Compound	Space group	Functional	V/N [Å³ per atom]	measured
B4Re4Y	P42/nmc	DFT-r2SCAN	12.1	-
CrZnSbTe	R3m	DFT-r2SCAN	25.3	-
NaNiO4Ti	P21/m	DFT-r2SCAN	11.7	-
Ga2O6Re	P42/mnm	DFT-r2SCAN	10.2	-
CoMnSe2	Pna21	DFT-r2SCAN	23.1	-
iron(II) carbodiimide	P63/mmc	r²SCAN+rVV10	10.1	volume 10.87 Å³/atom (293 K, diffraction)
ordered NaHgOI0.5Cl0.5	Pmma	DFT-PBE	25.0	-
Li11Mn5O18Sb	C2	r²SCAN+U	8.8	-
defect chalcopyrite GeHg2Se4	-	DFT-PBE	28.2	volume 25.87 Å³/atom (150 K, diffraction)
MnCl	C2/m	DFT-r2SCAN	21.9	-
Na3Lu5Au2O10	R-3m	DFT-r2SCAN	14.0	-
BPtTa	Cmcm	DFT-r2SCAN	12.6	-
Cs3CoCl5	I4/mcm	r²SCAN+U	34.7	volume 33.17 Å³/atom (10 K, diffraction)
Ag2V2F15	P-1	r²SCAN+U	17.2	-
Ga2Hf3	Cmmm	DFT-r2SCAN	19.3	-
iron sesquioxide	P3m1	r²SCAN+U	11.1	Fe2O3 (R-3c): volume 10.09 Å³/atom (diffraction)